Calculated properties

In₂PAs (P3m1), +1.2% biaxial strain in the (0001) plane by DFT-r2SCAN → cell volume per atom 27.6 Å³ per atom
GaAlNAs (Pmn2₁) by DFT-HSE06 → cell volume per atom 16.1 Å³ per atom
Pb₄CdSnSe₆ (P-3m1) by PET-MAD-S 1.6 (machine-learned potential) → E_form -0.63 eV/atom
Al₂TaC₃ (P-3m1) by PET-OMat-S (machine-learned potential) → VRH shear modulus G 110.9 GPa, Young's modulus (Voigt–Reuss–Hill average) 283.6 GPa, C11 413.2 GPa, C12 113.2 GPa, C13 125.5 GPa, C33 362.8 GPa
Li₃YAs₂ (P-3m1), on the lattice of Li3YP2 by MS2 (remark: doubtful: the gap is so narrow that the bands may be crossed or inverted) → calculated band gap 0.10 eV
CN₆O (Pnma), at 8 GPa by B3LYP → calculated band gap 4.82 eV
SnSiGe₃ (C2/m) by DFT (LDA) → calculated band gap 0.00 eV
AgZn2GaO4 (I-42m) by SevenNet-0 (machine-learned potential) (remark: without LO-TO splitting) → highest-frequency Γ mode without LO–TO splitting 601 cm^-1
manganese aluminium boride MAB phase by DFT (LDA) → near-Fermi-level density of states (DOS, window half-width ≈ 0.4 eV) 0.658 states/eV per atom, largest local magnetic moment (spin contribution) 0.001 μB; vs experiment: ordered moment 0.71 μB (for Mn, 1.6 K, neutron powder diffraction)
CuAgB₂S₂Se₂ (C2), +1.6% biaxial strain in the (010) plane by WC → calculated minimum vertical band gap 1.705 eV
half-Heusler ScPdSb (F-43m), +0.5% biaxial strain in the (001) plane by DFT-r2SCAN → volumetric mass density 7.057 g/cm3, mean nearest-neighbour (NN) spacing 2.753 Å, shortest bond length from Sc to its first coordination sphere 2.753 Å, longest Sc–X distance (X = first-shell neighbor) 2.753 Å, lattice strain Δd/d0 of the (001) planes -0.507 %
TaSbO₅ (P4/nmm) by MACE-MPA-0 (machine-learned potential) → E_form -2.12 eV/atom
β-plumbic oxide, +1.5% biaxial strain in the (110) plane by B3LYP → E(ε) − E(0) 6.132 meV/atom, direction-averaged in-plane stress σip (positive for tension) 4.580 GPa
ScGaS₃ (P2₁/m) by HSE06+D3 → volumetric mass density 3.045 g/cm3, mean nearest-neighbour (NN) spacing 2.316 Å, a-axis lattice constant 6.166 Å, lattice parameter b 3.688 Å, c 10.19 Å, conventional unit cell angle β 97.15 degrees
MgGa₂PbN₄ (I-42m) by DFT-PBEsol (remark: without LO-TO splitting) → highest-frequency Γ mode without LO–TO splitting 596 cm^-1
LaSeO₃F (P-1), -1.5% uniaxial strain along [001] by evGW0@r2SCAN → calculated band gap 7.29 eV